{"formula": "PtCu2", "sg": "Fm-3m", "xc": "PW91", "volume per atom [A^3/atom]": 16.4}
{"formula": "Mg2ZnO3", "sg": "Pmmm", "case": "P = 3 GPa", "xc": "PBEsol", "lowest optical phonon frequency at Γ (imaginary shown as negative) [1/cm]": 127.0, "orientationally averaged electronic relative permittivity ε_r,∞": 3.800, "isotropically averaged refractive index n(λ → ∞)": 1.949}
{"formula": "Na6SiWO8", "sg": "P2", "case": "-1% (100) biaxial strain", "xc": "r2SCAN", "effective mass of electrons [m₀]": 3.46}
{"formula": "Cs3RbF4", "sg": "Cmmm", "xc": "PET-MAD-S 1.6 (machine-learned potential)", "E_f [eV atom⁻¹]": -2.88}
{"formula": "TlGaSeTe", "sg": "Fmmm", "case": "uniaxial strain ∥ [100]: +1.6%, transverse dimensions constant", "xc": "PBEsol", "theoretical E_g^dir [eV]": 0.237}
{"formula": "InFeTiO4", "sg": "Imma", "xc": "r2SCAN", "net magnetic moment μ [μB per atom]": 0.00}
{"formula": "Cs2NaLaCl6", "sg": "P4/mmm", "case": "at 8 GPa", "xc": "r2SCAN", "remark": "doubtful", "directional harmonic mean hole mass ⟨1/m_h*⟩⁻¹ [m₀]": 3.471}
{"formula": "Mg4CePtAg2", "sg": "R-3m", "case": "-1% [11-20] uniaxial strain", "xc": "PBEsol", "net magnetic moment μ [μB per atom]": 0.13}
{"formula": "PtZnSi", "sg": "F-43m", "case": "with the lattice vectors of PtCdSi", "xc": "r2SCAN", "average nearest-neighbor distance [angstrom]": 2.639, "average distance from the Zn site to its 4 nearest neighbors [angstrom]": 2.639}
{"formula": "Ge3Si7", "sg": "R3m", "xc": "GFN1-xTB (tight binding)", "transverse wave speed c_T in a polycrystalline solid [km/s]": 3.748, "Debye characteristic temperature from elastic data [K]": 439.6}
{"formula": "Pt5Rh3", "sg": "I4/mmm", "case": "+1% (001) biaxial strain", "xc": "PET-OMat-S (machine-learned potential)", "volume per atom [A^3/atom]": 15.1}
{"formula": "HfZr2TaSe8", "sg": "C2/m", "case": "+2.4% shear strain between [001] and [010]", "xc": "r²SCAN+D3(BJ)", "remark": "doubtful", "density of states within about 0.4 eV of the Fermi energy [states/eV per atom]": 0.251}
{"formula": "zuktamrurite (FeP2)", "case": "+3% (001) biaxial strain", "xc": "MACE-MPA-0 (machine-learned potential)", "remark": "without LO-TO splitting", "highest optical phonon frequency at Γ [1/cm]": 379}
{"formula": "FeCo2Sn3", "sg": "Cmmm", "xc": "PBE", "density of states within about 0.2 eV of the Fermi energy [states/eV per atom]": 0.848, "spin polarization near the Fermi level [%]": -23.16, "highest spin moment of any atom [μB]": 2.379}
{"formula": "SnGe", "sg": "I-4m2", "case": "P = 6 GPa", "xc": "PBEsol", "lattice constant a [angstrom]": 5.317, "unit-cell parameter c [angstrom]": 2.955, "volumetric mass density [g/cm^3]": 7.607, "average nearest-neighbor distance [angstrom]": 2.759, "minimum first-shell coordination distance d_min of Sn [angstrom]": 2.759, "distance from tin to the furthest atom in its first coordination sphere [angstrom]": 2.955}
{"formula": "GeP", "case": "freestanding sheet, in-plane strain: +0.75%, biaxial", "xc": "r²SCAN+D3(BJ)", "valence band maximum below the vacuum level [eV]": 5.92}
{"formula": "Al2SeS", "sg": "P63mc", "xc": "PBE+D3(BJ)", "volumetric mass density [g/cm^3]": 2.978, "average nearest-neighbor distance [angstrom]": 2.385, "lattice constant a [angstrom]": 3.640, "unit-cell parameter c [angstrom]": 16.04, "average distance from the Al site to its 4 nearest neighbors [angstrom]": 2.430}
{"formula": "PdPtTe2", "sg": "Pmmm", "xc": "WC", "theoretical E_g [eV]": 0.00}
{"formula": "ZrTiSi4", "sg": "F222", "case": "ε_biax = +1.6% in the (010) plane, all other strains zero", "xc": "PBEsol", "density of states within about 0.2 eV of the Fermi energy [states/eV per atom]": 0.362, "energy difference ΔE with respect to the unstrained lattice [meV per atom]": 9.404, "mean in-plane normal stress in the tension-positive convention [GPa]": 6.391}
{"formula": "InGa2AlO6", "sg": "R3", "case": "R3 atomic arrangement with 50% mixed pairs", "xc": "HSE06@PBE", "theoretical E_g [eV]": 3.91}
{"formula": "ZrTiIr4", "sg": "F-43m", "xc": "PET-OMAD-S (machine-learned potential)", "single-crystal elastic constant C11 [GPa]": 378.1, "single-crystal elastic constant C12 [GPa]": 205.3, "single-crystal elastic constant C44 [GPa]": -1.76}
{"formula": "cubic perovskite SrCoO3", "sg": "Pm-3m", "case": "+1% (001) biaxial strain", "observed": "unstrained SrCoO3 (cubic perovskite, Pm-3m): saturation moment per atom = 0.5 μB", "xc": "RPBE", "net magnetic moment μ [μB per atom]": 0.48}
{"formula": "HfSeTe", "sg": "P63mc", "xc": "LDA", "density of states within about 0.2 eV of the Fermi energy [states/eV per atom]": 0.305}
{"formula": "CaGe2", "sg": "I4/mmm", "xc": "MACE-MPA-0 (machine-learned potential)", "E_f [eV atom⁻¹]": -0.32}